First-principles data

| Crystal | Symmetry | System | Theory | Volume [Å³/atom] | measured |
|---|---|---|---|---|---|
| orthorhombic Pb₃HfZr₂O₉ | #65 | - | PBEsol | 14.1 | - |
| trigonal YAl₂Si₂ | #164 | -1.2% uniaxial strain along [1-100] | r2SCAN | 19.9 | unstrained YAl2Si2 (P-3m1): volume 20.06 Å³/atom (diffraction) |
| rhombohedral ordered Ba₀.₂₅Sr₀.₇₅F₂ | #166 | -1% biaxial strain in the (0001) plane | PBEsol | 16.7 | - |
| LiIn3 | P63/mmc | - | r2SCAN | 23.2 | - |